Calculated properties

| compound | space group | case | theory | result | expt. |
|---|---|---|---|---|---|
| K2NiF4-type Ca2SiO4 | I4/mmm | at 8 GPa | HSE06+BSE | refractive index at λ = 589 nm from the Bethe–Salpeter equation 1.962 | Ca2SiO4 (β (larnite), P21/c) at ambient pressure: refractive index 1.715 (at 589 nm) |
| S | Cmcm | under an applied pressure of 3 GPa | HSE06+D3 | distance from sulfur to the furthest atom in its first coordination sphere 1.856 angstrom; dilatation ΔV/V -17.93 % | - |
| NaCuSe | P6_3/mmc | - | HSE06 hybrid DFT | calculated bandgap 1.2 eV | - |
| Cs3RbOI2 | Immm | - | MACE-MPA-0 (machine-learned potential) | ΔEf -1.4 eV/atom | - |
| SnZrO3 | Amm2 | -0.5% biaxial strain in the (010) plane | r2SCAN meta-GGA | calculated bandgap 2.4 eV | - |
| FeCr2S4 | Fd-3m | - | DFT (PBEsol) | magnetic moment per atom 0.3 μB per atom | saturation moment per atom 0.2686 μB (normal spinel, single crystal, 4.2 K, SQUID magnetometry) |
| Co8Li3ZnGe4 | I4/mmm | - | DFT (PBEsol) | elastic tensor component C33 187.1 GPa; elastic tensor component C44 102.9 GPa; Poisson's ratio (Hill) 0.244; polycrystalline longitudinal sound velocity 5.642 km/s; transverse elastic wave velocity in the polycrystal 3.283 km/s; Debye temperature derived from elastic moduli 486.3 K | - |
| FePt3Ni3 | R3m | - | DFT (PBEsol) | magnetic moment per atom 0.8 μB per atom | - |
| In2W3O12 | Pbcn | -1.5% biaxial strain in the (001) plane | DD-RSH-CAM | calculated direct gap Eg,dir 8.663 eV | - |
| L12 ScIr3 | Pm-3m | - | r2SCAN+SOC | density of states N(E) averaged over approximately EF ± 0.2 eV 0.992 states/eV per atom | - |
| Ta8Ni3Pt | I4_122 | - | DFT (PBEsol) | ΔEf -0.3 eV/atom | - |
| Y4Co2Sn5 | C2/m | - | SevenNet-0 (machine-learned potential) | frequency of the lowest Γ-point optical mode (negative values denote imaginary frequencies) 44.94 cm^-1 | - |
| B4P3As | Amm2 | - | DFT (PBEsol) | bulk modulus 162 GPa | - |
| C6H9N3S2 | P2_1 | - | DD-RSH-CAM | calculated direct gap Eg,dir 4.208 eV | - |
| Ta2MoWS8 | Pmm2 | - | r2SCAN+rVV10 | calculated bandgap 0.0 eV | - |
| FeIr4In3 | P4/mmm | - | HSE06 hybrid DFT | magnetic moment per atom 0.6 μB per atom | - |